Simulation summary

alpha-Ti (P63/mmc, no. 194), -1.6% biaxial strain in the (10-10) plane by GFN1-xTB (tight binding) => average volume per atom 17.9 Å^3/atom; vs experiment: unstrained Ti (P63/mmc): volume = 17.64 Å³/atom (diffraction)
As3B4Sb (Cm, no. 8), -1% biaxial strain in the (001) plane by AM05 => energy difference ΔE with respect to the unstrained lattice 2.626 meV/atom, average in-plane normal stress (+ tensile, − compressive) -3.102 GPa
CaO6PbTiZr (P4mm, no. 99) by r2SCAN meta-GGA => electron band mass 0.84 m_e
L12 LaPb3 (Pm-3m, no. 221), -1% biaxial strain in the (001) plane by DFT (PBEsol) => electronic density of states near the Fermi level (within about 0.2 eV) 0.654 states/eV per atom, energy difference ΔE with respect to the unstrained lattice 1.077 meV/atom, average in-plane normal stress (+ tensile, − compressive) -0.564 GPa